Simulation summary

| Formula | Symmetry | System | measured | Functional | Remark | Result |
|---|---|---|---|---|---|---|
| alpha-WSnO<sub>4</sub> | - | (010)-plane biaxial strain: +2.4% | - | PBE | doubtful | hole mass (harmonic mean over directions) 2.694 m_e |
| TiTaO<sub>4</sub> | Cmmm, No. 65 | (100)-plane biaxial strain: +1% | - | SevenNet-0 (machine-learned potential) | - | energy relative to the unstrained cell 2.911 meV/atom; mean in-plane stress, positive in tension 3.983 GPa |
| PbHgSeTe | P6<sub>3</sub>mc, No. 186 | - | - | r2SCAN+D3(BJ) | - | hole mass (harmonic mean over directions) 0.543 m_e |
| zinc-blende CdS | F-43m, No. 216 | - | CdS (P63mc): Young's modulus = 45 GPa, Poisson's ratio = 0.364 (isotropic average of measured elastic constants), longitudinal speed of sound = 4.5 km/s (300 K), transverse speed of sound = 1.8 km/s (300 K); CdS (hexagonal, P63mc): shear modulus = 15 GPa (polycrystal, 293 K) | Stillinger-Weber (force field) | - | shear modulus (Hill average) 41.66 GPa; Young's modulus (Hill average) 101.8 GPa; energy relative to the wurtzite structure 0.00 meV/atom; Poisson's ratio (Hill average) 0.222; longitudinal speed of sound in a polycrystal 4.913 km/s; transverse speed of sound in a polycrystal 2.937 km/s |
| Ba3ZrTi2O9 | P4/mmm | - | - | rigid-ion Morse (force field) | - | volume 13.5 Å³ per atom |
| cubic ZrO<sub>2</sub> | Fm-3m, No. 225 | under 10 GPa pressure | ZrO2 (cubic fluorite, Fm-3m) at ambient pressure: band gap = 5.8 eV (indirect) | HSE06@PBE | - | computed band gap 5.44 eV |
| CoPd | Cmmm, No. 65 | -2% uniaxial deformation along [001] | - | EAM (force field) | - | volume 13.1 Å³ per atom |
| brucite-type H<sub>2</sub>CoO<sub>2</sub> | - | (0001)-plane biaxial strain: -1.6% | - | r2SCAN+rVV10 | - | spin polarisation near the Fermi level -100 %; largest spin moment on one atom 2.703 μB; energy relative to the unstrained cell 1.905 meV/atom; mean in-plane stress, positive in tension -2.764 GPa |
| diamond cubic Si | Fd-3m | - | band gap = 1.11 eV (diamond, 298 K) | PBEsol | - | computed band gap 0.46 eV |
| CuAlI<sub>4</sub> | - | sheet, +1% equibiaxial in-plane strain | - | GLLB-SC | - | hole mass (harmonic mean over directions) 0.708 m_e |
| Hf<sub>2</sub>ZrCN<sub>2</sub> | Imm2, No. 44 | - | - | LDA | - | formation energy -1.85 eV per atom |
| LiAlSi<sub>2</sub>N<sub>4</sub> | I-4, No. 82 | - | - | PET-OMAD-S+D3(BJ) (machine-learned potential) | - | elastic constant C44 178.3 GPa; Poisson's ratio (Hill average) 0.245; longitudinal speed of sound in a polycrystal 10.40 km/s; transverse speed of sound in a polycrystal 6.040 km/s; elastic Debye temperature 943.2 K |
| ilmenite-type AgBiO<sub>3</sub> | - | -2.4% biaxial (0001) strain at constant perpendicular cell length | - | RPBE | doubtful | density of states within about 0.2 eV of the Fermi level 0.209 states/eV per atom |
| BiMnO<sub>3</sub> | R3m, No. 160 | - | BiMnO3 (monoclinic perovskite, C2): ordered moment = 3.2 μB (for Mn, 20 K, neutron powder diffraction) | r2SCAN+rVV10 | - | density of states within about 0.2 eV of the Fermi level 0.123 states/eV per atom; spin polarisation near the Fermi level 100 %; largest spin moment on one atom 3.807 μB |
| MoPdGe2 | P21 | - | - | r2SCAN | doubtful: it includes the strain energy of another functional's geometry | formation energy -0.17 eV per atom |
| α-FeSO4 | Cmcm | +2.4% uniaxial strain along [100] | - | LDA+U | - | magnetic moment 0.67 μB per atom |